rev-vdW-DF2 predicts that TaW2N3 [Pm] has a volume of 10.4 Å³ per atom.

PBE+D3(BJ) gives ScSbSeTe2 [R3m] a volume of 27.7 Å³ per atom.

DFT-PBE gives LuAP (LuAlO3) [R32] a volume of 11.1 Å³ per atom.

DFT-PBEsol gives CdAg [P-6m2] a volume of 18.2 Å³ per atom. When CdAg (Pm-3m) is measured, the volume is 18.46 Å³/atom (diffraction).

DFT-PBEsol gives TiGa3 [Pm-3m] a volume of 15.2 Å³ per atom. In the lab, TiGa3 (I4/mmm) shows a volume of 15.67 Å³/atom (diffraction).

DFT-PBEsol gives diamond cubic silicon [Fd-3m] a volume of 20.0 Å³ per atom. When it is measured, the volume is 20.02 Å³/atom (diffraction).

DFT-PBEsol gives In3GaP4 [P-43m] a volume of 24.0 Å³ per atom.

MACE-MPA-0+D3(BJ) (machine-learned potential) gives titanium dioxide(B) a volume of 12.1 Å³ per atom. Measurements on TiO2 (P42/mnm) find a volume of 10.40 Å³/atom (diffraction).

DFT-r2SCAN gives Ce3HfO8 [Pm-3m] a volume of 12.7 Å³ per atom.

DFT-PBE gives HfTiSi4 [F222] a volume of 15.3 Å³ per atom.

MACE-MPA-0+D3(BJ) (machine-learned potential) predicts that MgZnSnO4 [Pmc2_1] has a volume of 11.8 Å³ per atom.

DFT-PBE gives Sc4Al3Cu [Im-3m] a volume of 19.1 Å³ per atom.

DFT-PBEsol predicts that LaSiGeTaO8 [I-4m2] has a volume of 12.3 Å³ per atom.

DFT-PBE predicts that Pt2CoNiCu4Al8 [Fmm2] has a volume of 13.4 Å³ per atom.

DFT (LDA) predicts that CaAg [P4/mmm] has a volume of 22.7 Å³ per atom. Experimentally, CaAg (Cmcm) has a volume of 27.05 Å³/atom (diffraction).

PET-OMAD-S (machine-learned potential) gives beta-Ge3N4 [P63/m] a volume of 12.4 Å³ per atom.

DFT-PBE predicts that CePrH6 [P4/mmm] has a volume of 9.9 Å³ per atom.

Stillinger-Weber (force field) gives Zn4Hg5S3Te6 [P1] a volume of 28.1 Å³ per atom.

DFT-PBE predicts that AgAlSSe [Cc] has a volume of 23.4 Å³ per atom.

PET-MAD-S 1.6 (machine-learned potential) predicts that Ca2Cd6SiGe [P4mm] has a volume of 23.3 Å³ per atom.

DFT-PBE predicts that Na2AgSb [Cmcm] has a volume of 26.8 Å³ per atom. Experiment gives it a volume of 26.50 Å³/atom (diffraction).

PET-MAD-S 1.6+D3(BJ) (machine-learned potential) predicts that GaAl2As2P [Cm] has a volume of 21.7 Å³ per atom.

PET-OMAD-S (machine-learned potential) predicts that LiCuZr4Sb6 [I-42m] has a volume of 21.7 Å³ per atom.

PBE+D3(BJ) gives MoSSe [Cm] a volume of 18.5 Å³ per atom.

rigid-ion Morse (force field) predicts that thortveitite (scandium disilicate) [C2/m] has a volume of 11.7 Å³ per atom. Measurements on it find a volume of 11.47 Å³/atom (diffraction).

DFT-PBEsol gives NiAg [R-3m] a volume of 13.5 Å³ per atom.

MACE-MPA-0+D3(BJ) (machine-learned potential) predicts that K5Sr2P3 [I4/mmm] has a volume of 31.2 Å³ per atom.

revPBE gives FeSnAs [Pmn2_1] a volume of 18.9 Å³ per atom.

PET-MAD-S 1.6 (machine-learned potential) predicts that La2Ag4MgIn [P4/mmm] has a volume of 23.5 Å³ per atom.

PET-OMAD-S (machine-learned potential) predicts that α-KHF2 [I4/mcm] has a volume of 13.4 Å³ per atom. Experimentally, it has a volume of 13.68 Å³/atom (diffraction).

DFT-PBEsol gives NbCrN2 [P3m1] a volume of 11.4 Å³ per atom.

DFT (LDA) predicts that normal spinel magnesium aluminate has a volume of 9.2 Å³ per atom. In experiments on MgAl2O4 (Fd-3m), the volume is 9.45 Å³/atom (diffraction).